According to DFT (PBE), LuAuGe [P6_3mc, #186] (+4.5% (0001) biaxial strain) has an electronic density of states near the Fermi level (within about 0.2 eV) of 0.193 states/eV per atom.
At the DFT (r2SCAN) level, RhAl3 [P-6m2, #187] shows an electronic density of states near the Fermi level (within about 0.2 eV) of 0.435 states/eV per atom.
According to DFT-LDA, bismuth-I (external pressure of 4 GPa) (remark: doubtful) has an electronic density of states near the Fermi level (within about 0.2 eV) of 0.052 states/eV per atom.
At the LDA (VWN) level, LiCd [Fd-3m] (on the lattice of LiAl) shows an electronic density of states near the Fermi level (within about 0.2 eV) of 0.294 states/eV per atom and an avg. Fermi velocity vF of 10.99 10⁵ m/s.
According to SCAN, cubic zirconium monocarbide (external pressure of 16 GPa) has an electronic density of states near the Fermi level (within about 0.2 eV) of 0.130 states/eV per atom.
At the DFT (PBEsol) level, CuAl6 [R-3] shows an electronic density of states near the Fermi level (within about 0.2 eV) of 0.377 states/eV per atom.
According to DFT (PBE), yuanjiangite (AuSn) (-0.8% (11-20) biaxial strain) has an electronic density of states near the Fermi level (within about 0.2 eV) of 0.325 states/eV per atom, an avg. Fermi velocity vF of 11.47 10⁵ m/s, an energy relative to the unstrained structure of 0.861 meV/atom and a mean biaxial stress (tension positive) of -0.816 GPa.
At the DFT (PBEsol) level, LiAg [Pm-3m, #221] (at the lattice parameters of ScAg) shows an electronic density of states near the Fermi level (within about 0.2 eV) of 0.304 states/eV per atom.
At the DFT (PBEsol) level, W2CoNi [Pmmm, #47] shows an electronic density of states near the Fermi level (within about 0.2 eV) of 0.668 states/eV per atom, an avg. Fermi velocity vF of 3.950 10⁵ m/s, a G_VRH of 133.1 GPa, a polycrystalline Young's modulus (Hill) of 347.3 GPa, a Drude plasma energy ħω_p averaged over directions of 5.649 eV and a bulk resistivity × MFP, directional mean of 8.977 10⁻¹⁶ Ω m².
At the DFT (r2SCAN) level, HfNbC2 [P4/mmm, #123] shows an electronic density of states near the Fermi level (within about 0.2 eV) of 0.282 states/eV per atom, an avg. Fermi velocity vF of 7.516 10⁵ m/s, a G_VRH of 210.4 GPa, a polycrystalline Young's modulus (Hill) of 504.2 GPa, a C11 of 545.2 GPa and a C12 of 166.6 GPa.
According to DFT (PBEsol), beryllium [P6_3/mmc, #194] (external pressure of 3 GPa) has an electronic density of states near the Fermi level (within about 0.2 eV) of 0.058 states/eV per atom, a G_VRH of 165.2 GPa, a polycrystalline Young's modulus (Hill) of 351.4 GPa, a C11 of 336.6 GPa, a C12 of 37.90 GPa and a C13 of 13.99 GPa. Experimentally, Be (P63/mmc) at ambient pressure has a shear modulus of 151 GPa (single crystal, Hill average of measured single-crystal constants), a Young's modulus of 303 GPa (298 K) and a C12 of 26.8 GPa (single crystal, 300 K). Experimentally, Be (hcp, P63/mmc) at ambient pressure has a C11 of 292.3 GPa (single crystal, 298 K) and a C13 of 14 GPa (single crystal).
According to DFT-LDA, CuAl3 [Cmmm] has an electronic density of states near the Fermi level (within about 0.2 eV) of 0.338 states/eV per atom and an avg. Fermi velocity vF of 10.48 10⁵ m/s.
According to DFT (PBE), rock-salt TaC [Fm-3m] has an electronic density of states near the Fermi level (within about 0.2 eV) of 0.315 states/eV per atom and an avg. Fermi velocity vF of 9.647 10⁵ m/s.
According to DFT (PBEsol), Ni2TlS2 [I4/mmm, #139] has an electronic density of states near the Fermi level (within about 0.2 eV) of 0.881 states/eV per atom, a G_VRH of 20.25 GPa, a polycrystalline Young's modulus (Hill) of 54.35 GPa, a C11 of 96.93 GPa, a C12 of 49.76 GPa and a C13 of 42.91 GPa.
According to DFT (PBEsol), Al3Ag [P4/mmm] has an electronic density of states near the Fermi level (within about 0.2 eV) of 0.344 states/eV per atom, a G_VRH of 41.17 GPa, a polycrystalline Young's modulus (Hill) of 107.6 GPa, a C11 of 154.8 GPa, a C12 of 66.90 GPa and a C13 of 56.45 GPa.
At the WC level, elemental silver (-1.5% (001) biaxial strain) shows an electronic density of states near the Fermi level (within about 0.2 eV) of 0.262 states/eV per atom, an avg. Fermi velocity vF of 14.16 10⁵ m/s, a Drude plasma energy ħω_p averaged over directions of 9.237 eV, an ab-plane unscreened plasma frequency of 9.234 eV, a Drude plasma frequency for light polarized along c of 9.243 eV and a bulk resistivity × MFP, directional mean of 8.336 10⁻¹⁶ Ω m². In experiments on unstrained Ag (Fm-3m), the plasma energy is 9.17 eV (Drude fit to measured dielectric function), the plasma energy is 9.2 eV (Drude fit with constant interband permittivity) and the plasma energy is 9 eV.
According to DFT (PBEsol), Ta2RuCu [I4/mmm, #139] has an electronic density of states near the Fermi level (within about 0.2 eV) of 0.711 states/eV per atom, an avg. Fermi velocity vF of 4.728 10⁵ m/s, a G_VRH of 59.88 GPa, a polycrystalline Young's modulus (Hill) of 165.5 GPa, a C11 of 259.9 GPa and a C12 of 237.6 GPa.
According to vdW-DF-cx, hexagonal magnesium diboride (+0.8% uniaxial strain parallel to [0001]) has an electronic density of states near the Fermi level (within about 0.2 eV) of 0.238 states/eV per atom, an avg. Fermi velocity vF of 8.251 10⁵ m/s, an energy relative to the unstrained structure of 0.652 meV/atom and a uniaxial stress (tension positive) of 2.270 GPa.
According to rev-vdW-DF2, SbAl [I4_1/amd, #141] has an electronic density of states near the Fermi level (within about 0.2 eV) of 0.521 states/eV per atom and an avg. Fermi velocity vF of 10.06 10⁵ m/s.
At the DFT-LDA level, Ir2CS [P6_3/mmc, #194] shows an electronic density of states near the Fermi level (within about 0.2 eV) of 0.528 states/eV per atom.
At the DFT (PBEsol) level, Ta2Ag [P-3m1, #164] (at the lattice parameters of Mo2Ag) shows an electronic density of states near the Fermi level (within about 0.2 eV) of 0.944 states/eV per atom, an avg. Fermi velocity vF of 3.701 10⁵ m/s, a Drude plasma energy ħω_p averaged over directions of 6.212 eV, an ab-plane unscreened plasma frequency of 5.047 eV, a Drude plasma frequency for light polarized along c of 8.052 eV and a bulk resistivity × MFP, directional mean of 7.455 10⁻¹⁶ Ω m².
At the DFT (PBE) level, rutile-type PdF2 [P42/mnm] shows an electronic density of states near the Fermi level (within about 0.2 eV) of 0.827 states/eV per atom.
At the PBE+SOC level, hcp cadmium metal shows an electronic density of states near the Fermi level (within about 0.2 eV) of 0.286 states/eV per atom and an avg. Fermi velocity vF of 11.90 10⁵ m/s.
According to DFT-LDA, fluorite-type lanthanum dihydride [Fm-3m, #225] (external pressure of 5 GPa) has an electronic density of states near the Fermi level (within about 0.2 eV) of 0.298 states/eV per atom, an avg. Fermi velocity vF of 5.350 10⁵ m/s, a Drude plasma energy ħω_p averaged over directions of 4.184 eV and a bulk resistivity × MFP, directional mean of 15.70 10⁻¹⁶ Ω m². Experimentally, LaH2 (Fm-3m) has a plasma energy of 3.88 eV (film, ellipsometry).